Simulation summary

La2AlTe (C2/m); r²SCAN; calculated band gap 0.0 eV
T2-molybdenum borosilicide; r²SCAN; root-mean-square band velocity at E<sub>F</sub> 4.33 10⁵ m/s; intraband plasma frequency for a-axis polarisation 4.51 eV; b-axis plasma energy ħω_p 4.51 eV; plasma energy along the c direction 4.96 eV
(20-23)-oriented alpha-zirconium surface; r²SCAN; surface energy γ 1.8 J/m^2; vs measured: Zr (α (hcp), P63/mmc): mean surface energy = 1.9 J/m²
W3TeO12 (P1); r²SCAN+U; formation energy from the elements -1.9 eV per atom
Nb7B4C4 (Immm); r²SCAN; atomic volume 11 Å³/atom; vs measured: volume = 10.91 Å³/atom (diffraction)
Al<sub>2</sub>SiTe (I-42d, No. 122), temperature: 300; Boltzmann equation in PBEsol; directionally averaged lattice thermal conductivity κ<sub>l</sub> at 300 K from the phonon BTE with PBEsol force constants 13.48 W m-1 K-1; smallest principal value of the PBEsol BTE lattice thermal conductivity tensor at 300 K 12.07 W m-1 K-1; lattice thermal conductivity anisotropy κ<sub>max</sub>/κ<sub>min</sub> at 300 K (PBEsol, BTE) 1.18; phonon ⟨Γ/ω⟩ at 300 K (PBEsol, BTE) 0.86 %; relative contribution of phonon coherences to the lattice thermal conductivity at 300 K (BTE, PBEsol) 0.82 %
Na3Sr3GaP4 (P63mc); HSE06; calculated band gap 1.4 eV
L21 Ni<sub>2</sub>HfAl; LDA; calculated band gap 0.0 eV; vs measured: band gap = 0 eV (Heusler, a metal, no gap)
CaTi<sub>2</sub>Rh<sub>3</sub> (P4/mmm, No. 123); r²SCAN; magnetization M 0.0 μ_B/atom
(001)-oriented Ti<sub>3</sub>Mn<sub>2</sub>Hg surface (P4/mmm, No. 123); r²SCAN; surface energy γ 1.4 J/m^2
Cu3In2GaSe6 (C2); r²SCAN+rVV10; κ<sub>ph</sub>,a (300 K, r2SCAN BTE) 5.60 W m-1 K-1; lattice thermal conductivity along the b axis at 300 K (BTE, r2SCAN) 5.82 W m-1 K-1; c-axis κ<sub>lat</sub> at 300 K from first-principles Boltzmann transport (r²SCAN) 6.08 W m-1 K-1; mean free path above which phonons carry half of the heat at 300 K (Boltzmann transport, r²SCAN) 212.7 nm; r2SCAN-BTE orientationally averaged lattice thermal conductivity at 300 K in the isotopically pure limit 5.84 W m-1 K-1; 4-phonon to total scattering rate ratio τ<sub>4ph</sub>⁻¹/τ<sub>tot</sub>⁻¹ for heat-carrying modes at 300 K (r2SCAN with dispersion correction) 16.1 %
Fe<sub>7</sub>Al<sub>3</sub> (R-3m, No. 166); r²SCAN; site magnetic moment (max.) 2.69 μ_B; μ_0M_s 1.63 T; absolute value of the spin polarization at E<sub>F</sub> 65 %; lowest energy among non-FM spin configurations, referenced to FM 24 meV per magnetic atom